At the rev-vdW-DF2 level, ZnSnS2 [P4mm] shows a crystallographic density Dx of 4.481 g/cm3, a mean distance to the closest neighbouring atom of 2.501 Å, a lattice parameter a of 4.806 Å, a c-axis lattice parameter of 15.93 Å and an average distance from the S site to its 4 nearest neighbors of 2.582 Å.

According to PBE, ordered Hf0.5Ti0.5Si0.75Ge0.25 [No. 6] (strained +1.8% in shear between [001] and [010]) has a calculated electronic band gap of 0.00 eV.

According to rigid-ion Morse (force field), zirconia (ZrO2) [No. 137] (remark: doubtful: this method may have relaxed the cell to another structure than the given one) has a shear modulus (VRH average) of 162.0 GPa, a modulus of elasticity (Hill average) of 412.6 GPa, an elastic stiffness constant C11 of 507.3 GPa, an elastic stiffness constant C12 of 284.9 GPa, an elastic stiffness constant C13 of 118.6 GPa and an elastic stiffness constant C33 of 673.5 GPa. When it is measured, the Young's modulus is 210 GPa (tetragonal, ceramic, approximate value, Y2O3-stabilised). When ZrO2 (monoclinic, P21/c) is measured, the shear modulus is 96 GPa (polycrystal, 298 K).

At the PBE+D3 level, ordered In0.25Ga0.75Se [No. 8] (uniaxial [100] strain of +2.25%, laterally clamped) shows an average electron effective mass of 0.11 m₀.

According to PBE, Ge2ZrSnO6 [No. 123] (remark: without LO-TO splitting) has a highest Γ-point phonon frequency of 819 cm⁻¹.

According to MACE-MPA-0+D3(BJ) (machine-learned potential), PbBi2TiO6 [No. 146] has a frequency of the lowest Γ-point optical mode (negative values denote imaginary frequencies) of 69.54 cm⁻¹.

At the PET-OMAD-S (machine-learned potential) level, CuGaSSe [Aem2] shows a shear modulus (VRH average) of 28.90 GPa, a modulus of elasticity (Hill average) of 76.51 GPa, a maximum zone-centre phonon frequency ω_max of the modelled cell of 366.6 cm⁻¹, an energy relative to the I212121 ordering of 31.86 meV/atom, a Poisson's ratio (Voigt–Reuss–Hill average) of 0.323 and an aggregate compressional wave velocity VP of 4.663 km/s.

At the vdW-DF-cx level, gamma-silicon nitride [No. 227] shows a V/N of 8.4 Å^3/atom. Experiment gives Si3N4 (P63/m) a volume of 10.40 Å³/atom (295 K, diffraction).

At the LDA level, WReSe3Te [P3m1] shows a mean density of states in a window of roughly ±0.2 eV centred on EF of 0.593 states/eV per atom and a maximum local spin moment of 0.001 Bohr magnetons.

At the MACE-MPA-0 (machine-learned potential) level, B4Al2Sb2PN3 [No. 6] shows an E_form of -0.23 eV per atom.

At the PET-MAD-S 1.6 (machine-learned potential) level, InBPSb [No. 156] shows a shear modulus (VRH average) of 42.09 GPa, a modulus of elasticity (Hill average) of 106.7 GPa, an elastic stiffness constant C11 of 140.8 GPa, an elastic stiffness constant C12 of 46.36 GPa, an elastic stiffness constant C13 of 30.76 GPa and an elastic stiffness constant C33 of 196.3 GPa.

According to r2SCAN+rVV10, TaSbO5 [No. 6] (remark: doubtful: it includes the strain energy of another functional's geometry) has an E_form of -2.29 eV per atom.